{"compound": "Al2AsSb", "space_group": "P3m1", "method": "r2SCAN meta-GGA", "V/N [Å³/atom]": 26.1}
{"compound": "PtNiGe2", "space_group": "P21/m", "system": "(010) surface, 3.6 Å film", "method": "r²SCAN+rVV10", "electron work function [eV]": 5.13}
{"compound": "Al2GaInSc8N12", "space_group": "P-1", "method": "DFT (PBE)", "remark": "doubtful", "static ε_r": 49.2}
{"compound": "Al2NiRu (110)", "space_group": "P4/mmm", "system": "6.3 Å slab", "method": "DFT (PBEsol)", "average nearest-neighbor distance [Å]": 2.491, "film thickness measured between the outermost atomic centers [Å]": 4.236, "minimum atomic pair distance r_min [Å]": 2.416}
{"compound": "Ba2RuSnO6", "space_group": "Fm-3m", "method": "HSE06 hybrid DFT", "calculated E_gap [eV]": 0.00}
{"compound": "tetragonal perovskite strontium hafnium oxide", "method": "HSE06@PBE", "calculated smallest direct gap [eV]": 5.893, "measured": "SrHfO3 (Pnma): band gap = 6.1 eV (film, spectroscopic ellipsometry)"}
{"compound": "cubic zirconium(III) nitride (001)", "system": "9.1 Å slab", "method": "DFT (PBEsol)", "average nearest-neighbor distance [Å]": 2.196, "film thickness measured between the outermost atomic centers [Å]": 6.881, "minimum atomic pair distance r_min [Å]": 2.117}
{"compound": "GeSi4C", "space_group": "P3m1", "system": "neutral point defect v_C, 24 atoms per supercell, pure elements as reference", "method": "SevenNet-l3i5 (machine-learned potential)", "defect formation enthalpy ΔH_f [eV]": -0.96}